Computed values

crystal & symmetry & system & lab value & method & remark & highest Γ-point phonon frequency [cm-1] \\
\hline
TaPd & P4/nmm & under biaxial strain of +3% in the (001) plane & - & HISS & without LO-TO splitting & 198 \\
K$_2$AgSb & Cmcm & -0.75% uniaxial deformation along [100] & - & PBEsol & without LO-TO splitting & 197 \\
Ti$_2$GaN & R$\bar{3}$m & at 10 gigapascals & - & HSE06 & without LO-TO splitting & 655 \\
RbIrSe$_2$ & R$\bar{3}$m & using the KIrSe$_2$ cell parameters & - & PBEsol & without LO-TO splitting & 226 \\
Li$_6$YLuAs$_4$ & C2/m & under biaxial strain of +3% in the (100) plane, other dimensions fixed & - & PBEsol & without LO-TO splitting & 431 \\
Au$_2$CdI$_4$ & I$\bar{4}$2m & using the Ag$_2$CdI$_4$ cell parameters & - & HSE06 & without LO-TO splitting & 134 \\
Ga$_4$AlP$_4$As & Imm2 & under biaxial strain of +1.6% in the (010) plane, other dimensions fixed & - & PBEsol & without LO-TO splitting & 434 \\
GdGaO3 & R-3c & - & - & PBEsol & without LO-TO splitting & 704 \\
Pb$_3$PtS$_7$Te & R3m & - & - & rev-vdW-DF2 & doubtful: differences from other cells or methods may come from unequal k-meshes, smearings or other settings; without LO-TO splitting & 306 \\
Zr2InC & R3m & - & - & r2SCAN & without LO-TO splitting & 567 \\
KO$_2$Cl & C2/c & - & - & r2SCAN & without LO-TO splitting & 854 \\
Cu$_3$Sn$_4$ & C2/m & - & - & PBEsol & without LO-TO splitting & 188 \\
C15 TaV$_2$ & Fd$\bar{3}$m & -2% uniaxial deformation along [110] & - & r2SCAN & without LO-TO splitting & 361 \\
CoGaGe & F-43m & - & - & PBEsol & without LO-TO splitting & 227 \\
chalcopyrite CuGaS$_2$ & I$\bar{4}$2d & - & highest zone-centre phonon = 372 cm⁻¹ (chalcopyrite, Raman spectroscopy) & r2SCAN & without LO-TO splitting & 361 \\
CsH$_2$PO$_3$S & Cm & - & - & PBEsol & without LO-TO splitting & 2404 \\